Calculated properties

According to HSE06 hybrid DFT, BiSbSe3 (Cm) (remark: doubtful: the step to a band edge, which was taken from another method's bands, may not hold here) has a computed min. direct gap of 0.531 eV.
At the r2SCAN meta-GGA level, YLiTi2O6 (Pmn21) shows a computed min. direct gap of 3.352 eV.
At the DFT (PBEsol) level, vacancy-ordered double perovskite Rb2SnBr6 (Fm-3m) (on the lattice of K2SnBr6) shows a computed min. direct gap of 1.039 eV.
According to HSE06@PBE, silver tellurite (Ag2TeO3) (C2/m) ([100] axis strained by -3%, remaining dimensions unchanged) has a computed min. direct gap of 2.384 eV.
At the HSE06 hybrid DFT level, an atomically thin sheet of WMoS2Se2 shows a computed min. direct gap of 1.998 eV.
According to LAK, PbCl2 (Cmce) (on the lattice of PbBr2) has a computed min. direct gap of 3.853 eV. In the lab, unstrained PbCl2 (orthorhombic, Pnma) shows a band gap of 4.88 eV (298 K).
At the B3LYP level, AlGaN2 (R-3m) (lattice fixed to that of ScGaN2) shows a computed min. direct gap of 3.015 eV.
At the PBE0 level, SrCa2MgSi2 (Pmn21) (remark: doubtful: the step to a band edge, which was taken from another method's bands, may not hold here) shows a computed min. direct gap of 1.329 eV.
At the DFT (PBEsol) level, Na5AgF6 (P2/m) ([100] axis strained by +2.4%, remaining dimensions unchanged) shows a computed min. direct gap of 2.453 eV.
At the HSE06@PBE level, CsRbFCl (P4mm) ([110] axis strained by +1.5%, remaining dimensions unchanged) shows a computed min. direct gap of 6.231 eV.
At the GLLB-SC level, Cs2ZrI6 (Fm-3m) (+1.6% biaxial strain in the (001) plane, other dimensions held) shows a computed min. direct gap of 3.150 eV.
According to PBE0@PBE, Zn3Sb2O8 (P21/c) has a computed min. direct gap of 3.683 eV.
At the HSE06@PBE level, gallium telluride (GaTe) (P63mc) shows a computed min. direct gap of 1.084 eV. When GaTe (P63/mmc) is measured, the smallest direct gap is 1.45 eV (film, optical transmission).
At the PBE0@PBE level, Ge3SiO8 (Cmmm) (+1% biaxial strain in the (100) plane) shows a computed min. direct gap of 4.199 eV.
At the r2SCAN0 level, dolomite-type BaB2TiO6 (R-3) (+1% uniaxial strain along [0001]) shows a computed min. direct gap of 5.429 eV.
According to GW (G0W0@PBEsol), CdZnTe2 (P3m1) ((0001) biaxial strain, ε = -2.4%) has a computed min. direct gap of 1.277 eV.